* H2AlBr5 (P1): HSE06+D3(BJ) (remark: doubtful) harmonic average of the effective mass of holes over crystal directions 1.812 m_e
* MnAl2 (P4/mmm, No. 123), using the MnGa2 cell parameters: HSE06 (remark: doubtful; without LO-TO splitting) ω_max(Γ) 347 cm-1
* NbRuPdCu (Pmmm, No. 47), using the NbRuNiCu cell parameters: vdW-DF2 calculated E_gap 0.0 eV
* Ga2AlBSb4 (P-42m): HSEsol calculated Eg (direct) 0.832 eV
* kesterite Cu2ZnSnS4, (001) in-plane biaxial strain of -2.4%: r2SCAN atomic volume 19 Å^3/atom [measured: unstrained Cu2ZnSnS4 (I-4): volume 20.02 Å³/atom (293 K, diffraction)]
* Nb4Ni4Si3Ge (I4mm, No. 107): PBEsol ΔHf -0.7 eV atom⁻¹
* BeS (P4_2/mnm, No. 136), (001) in-plane biaxial strain of +1.5%: HSE06 calculated Eg (direct) 5.058 eV
* HfZr2Co3Ni3Ga3 (Imm2, No. 44): PBEsol total magnetic moment per atom 0.1 μB/atom
* GaAl3N4 (C2/m, No. 12), (001) in-plane biaxial strain of -1%: HSE06+BSE n_BSE(589 nm) 2.390
* TaRuAl (P-62m, No. 189): PBEsol ΔHf -0.4 eV atom⁻¹
* Ba3Sr4O7 (Immm, No. 71), uniaxial strain ε = -3.6% along [001]: rigid-ion Morse (force field) atomic volume 18 Å^3/atom
* Mn4S3Te (Cm, No. 8), using the Cd4S3Te cell parameters: PBEsol total magnetic moment per atom 2.5 μB/atom